First-principles data

| formula | symmetry | system | measured | theory | remark | result |
|---|---|---|---|---|---|---|
| Cr3Au5 | Cmmm | - | - | DFT-PBEsol | not the ground state; doubtful: it relaxed to a cell whose proportions differ from the given one's by over 8% | bulk modulus 138 GPa |
| PtAgF6 | R-3 | O replacing F, 1 out of 24 | - | DFT (r2SCAN) | - | lattice constant a 5.081 Å; lattice constant c 14.71 Å; mean distance from the doped site to its nearest neighbour 1.837 Å; change in volume per atom -1.184 % |
| SnGe5Si8 | Cm | - | - | HISS | - | calculated widest gap near the Fermi level 1.039 eV; calculated gap between filled and empty levels 1.039 eV |
| Mg3IrZn8 | P3m1 | Mn replacing Mg (next to 4 Mg and 12 Zn), 1 out of 9 | - | hybrid DFT (HSE06) | - | substitution energy 0.05 eV |
| ordered Cd0.5Zn0.5S | P-4m2 | (100) surface plane, 9.8 Å thick film | - | PET-OMat-S (machine-learned potential) | - | surface energy 0.36 J/m2 |
| TlCuZrSe3 | Cmcm | neutral Zr-on-Tl antisite, 36-atom cell | - | SG4 | - | calculated widest gap near the Fermi level 0.224 eV; calculated gap between filled and empty levels 0.000 eV |
| V2Pt | I4/mmm | (101) surface plane, 12.9 Å thick film | - | DFT-PBEsol | - | density of states within about 0.2 eV of the Fermi level 0.991 states/eV per atom |
| Mn2AlO6 | P-31m | - | - | optPBE-vdW | doubtful: it includes the strain energy of another functional's geometry | energy of formation -2.13 eV/atom |
| BaZnCr2O8 | R-3 | neutral missing Zn atom, 48-atom cell, μ_i = μ_i(pure element) | - | r2SCAN+rVV10 | - | defect formation energy 7.69 eV |
| SrGa5 | P6/mmm | (11-20) surface, 6.8 Å film | - | hybrid DFT (HSE06) | doubtful: it includes the strain energy of another functional's geometry | surface energy 0.57 J/m2 |
| HfSnS2Te2 | P3m1 | neutral Te-on-S antisite (site 1 of 4), 36-atom cell, from the pure elements | - | HSE06+D3(BJ) | doubtful: it includes the strain energy of another functional's geometry | defect formation energy 0.94 eV |
| monoclinic NiWO4 | - | - | ordered moment 2.25 μB (for Ni, by neutron diffraction, on a single crystal) | LDA+U | not the ground state | largest spin moment on one atom 1.651 μB |